Ga2Te5 (digallium pentatelluride) (I4/m, #87), +2.25% strain applied along the [100] axis / GLLB-SC / calculated energy band gap: 1.78 eV [observed: Ga2Te5 (I4/m): smallest direct gap 1.36 eV (film, optical absorption corrected for scattering)]
NbRhGe (F-43m, #216) / vdW-DF-cx / calculated energy band gap: 0.64 eV
Lu2CrO6 (I-42m, #121) / hybrid DFT (HSE06) / calculated minimum direct band gap: 3.845 eV
chalcopyrite zinc silicon nitride / DFT (r2SCAN) / CBM effective mass: 0.33 m0